Computed values

At the DFT (PBEsol) level, Ag$_3$GeS$_4$ (Pmn2$_1$, #31) (+1% uniaxial strain along [001]) shows a volume per atom of 21.5 Å³/atom. At the DFT (PBEsol) level, FePd$_6$Co (P4/mmm, #123) shows a volume per atom of 13.8 Å³/atom. At the r2SCAN meta-GGA level, Cu$_2$CdGeSe$_2$Te$_2$ (Fmm2, #42) shows a volume per atom of 25.8 Å³/atom. According to r2SCAN meta-GGA, NaTi2PbO6 (C2/c) has a volume per atom of 15.0 Å³/atom. In experiments on unstrained ZnS (10-layer polytype, P63mc), the volume is 19.76 Å³/atom (diffraction). According to DFT (PBEsol), 6H-ZnS (P63mc) (-1% biaxial strain in the (10-10) plane) has a volume per atom of 19.0 Å³/atom. According to HSE06 hybrid DFT, Ti2IrAl5 (C2/m) has a volume per atom of 15.3 Å³/atom. At the r2SCAN meta-GGA level, YAl6BN8 (P3m1) shows a volume per atom of 10.7 Å³/atom. At the PET-OMAD-S (machine-learned potential) level, Al$_7$P$_3$As$_3$Sb (Imm2, #44) shows a volume per atom of 22.6 Å³/atom. According to DFT (PBEsol), Na$_2$TiN$_2$ (P$\bar{3}$m1, #164) has a volume per atom of 14.7 Å³/atom. At the DFT (PBEsol) level, LaYNi4Ga2 (P-6m2) shows a volume per atom of 16.7 Å³/atom. Experimentally, RhIn (Pm-3m) has a volume of 16.32 Å³/atom (diffraction). At the PET-OMAD-S (machine-learned potential) level, CsCl-type RhIn (Pm-3m) shows a volume per atom of 16.2 Å³/atom. At the PET-MAD-S 1.6 (machine-learned potential) level, Pt4Cu3 (R3) (-1% uniaxial strain along [1-100]) shows a volume per atom of 13.9 Å³/atom. At the DFT (PBEsol) level, Co$_2$Fe$_5$Pd$_3$ (P2/m, #10) shows a volume per atom of 12.4 Å³/atom. At the DFT (PBEsol) level, ordered Mg$_{0.125}$Hg$_{0.5}$Zn$_{0.375}$Te (P3m1, #156) shows a volume per atom of 31.9 Å³/atom. According to DFT (PBEsol), ordered Sn$_{0.5}$Ge$_{0.5}$S$_{0.25}$Se$_{0.75}$ (I4/mmm, #139) (at 2 GPa) has a volume per atom of 22.7 Å³/atom. According to r2SCAN meta-GGA, ordered Cd$_{0.2}$Hg$_{0.8}$Se$_{0.6}$S$_{0.2}$Te$_{0.2}$ (C222$_1$, #20) (-2% biaxial strain in the (010) plane) has a volume per atom of 29.5 Å³/atom. According to DFT (PBEsol), Ni$_5$Cu$_3$ (Cmmm, #65) has a volume per atom of 10.7 Å³/atom. According to DFT (PBEsol), ordered Hg$_{0.4}$Zn$_{0.6}$S (R3m, #160) (-3% uniaxial strain along [1-100]) has a volume per atom of 21.4 Å³/atom. According to PET-OMAD-S (machine-learned potential), MgPd5Al4 (P4/mmm) (-3% biaxial strain in the (100) plane) has a volume per atom of 14.2 Å³/atom. As measured, S (Fddd) at ambient pressure has a volume of 25.52 Å³/atom (diffraction). According to DFT-LDA, S (P42/mnm) (at 4 GPa) has a volume per atom of 18.0 Å³/atom. According to DFT-LDA, C$_4$F$_6$ (R$\bar{3}$m, #166) has a volume per atom of 11.5 Å³/atom. According to DFT (PBEsol), Hf6ZrTiAs2 (P4/mmm) has a volume per atom of 23.5 Å³/atom. According to BLYP, ZrVCu$_2$Pb$_4$ (P4mm, #99) has a volume per atom of 23.7 Å³/atom. According to SCAN+rVV10, ordered Ga$_{0.5}$In$_{0.5}$S (R$\bar{3}$m, #166) has a volume per atom of 20.7 Å³/atom. When URe2 (P63/mmc) is measured, the volume is 18.24 Å³/atom (diffraction). According to DFT (PBEsol), URe$_2$ (P6$_3$/mmc, #194) has a volume per atom of 17.6 Å³/atom. According to DFT (PBEsol), MgCdTe2 (P-3m1) has a volume per atom of 26.6 Å³/atom. At the HSE06 hybrid DFT level, In3Al4P4As3 (R3m) (at 1.5 GPa) shows a volume per atom of 23.2 Å³/atom. According to HSE06 hybrid DFT, Fe4PtPdNi2 (Cmmm) (at 10 GPa) has a volume per atom of 12.3 Å³/atom. According to rev-vdW-DF2, CuAs$_2$O$_6$ (P$\bar{1}$, #2) (-0.8% uniaxial strain along [010]) has a volume per atom of 13.8 Å³/atom. In experiments on InVO4 (Cmcm), the volume is 13.53 Å³/atom (diffraction). According to DFT (PBEsol), indium vanadate (I4$_1$/a, #88) has a volume per atom of 10.9 Å³/atom. According to r2SCAN meta-GGA, YAlGeO$_5$ (Pbam, #55) (+3% biaxial strain in the (010) plane) has a volume per atom of 11.0 Å³/atom. According to DFT (PBEsol), Nb$_2$SbO$_7$F (Cmmm, #65) has a volume per atom of 12.0 Å³/atom.